## ordered W0.5Mo0.5O2, nanosheet
PBEsol results
theoretical smallest direct gap: 1.777 eV

## vacancy-ordered double perovskite Cs2TeCl6, uniaxial strain ε = -0.5% along [110]
HSE06@PBE results
theoretical smallest direct gap: 3.626 eV

## Ce2NAs [P3m1]
PET-OMat-S (machine-learned potential) results
lowest optical phonon at the zone centre (negative if imaginary): 32.47 cm⁻¹

## BaPtSi3 [I4mm], uniaxial strain ε = -1% along [001]
PET-MAD-S 1.6 (machine-learned potential) results
remark: without LO-TO splitting
highest zone-center phonon: 343 cm-1

## Cs2NaInCl6 [Fm-3m]
PBEsol results
lattice constant a: 10.49 Å
density: 3.542 g/cm³
mean distance to the nearest neighbour: 2.774 Å
observed: a = 10.536 Å (powder X-ray diffraction)

## AlNO4 [P3_121]
PBE results
remark: doubtful
hole mass (harmonic mean over directions): 6.400 m_e

## α-Ta5Si3 [I4/mcm], biaxial ε_∥ = -0.8%, (001) plane
r²SCAN results
strain normal to the (001) plane: 0.618 %

## ordered Ga0.5Al0.5P [R3m], biaxial ε_∥ = +3%, (11-20) plane
PBE+D3(BJ) results
electron effective mass: 0.12 m_e

## Zr4Al2CN [P-3m1]
PET-OMat-S (machine-learned potential) results
elastic constant C44: 87.85 GPa
Poisson's ratio (Hill average): 0.226
longitudinal speed of sound in a polycrystal: 6.564 km/s
transverse speed of sound in a polycrystal: 3.906 km/s
elastic Debye temperature: 500.9 K

## B2 TiRu [Pm-3m], -1.2% uniaxial strain along [110]
PW91 results
volume: 15 Å³/atom
observed: unstrained TiRu (Pm-3m): volume 14.47 Å³/atom (diffraction)

## ordered Hf0.5Ti0.5O2 [P-3m1]
r²SCAN+rVV10 results
theoretical band gap: 2.7 eV
observed: Hf0.5Ti0.5O2 (orthorhombic, Pbcn): optical gap 3.42 eV (film, annealed, indirect allowed transition, XPS Hf:Ti 0.38:0.62, optical absorption)

## Li2HfTa [Pmm2]
r²SCAN results
theoretical band gap: 0.0 eV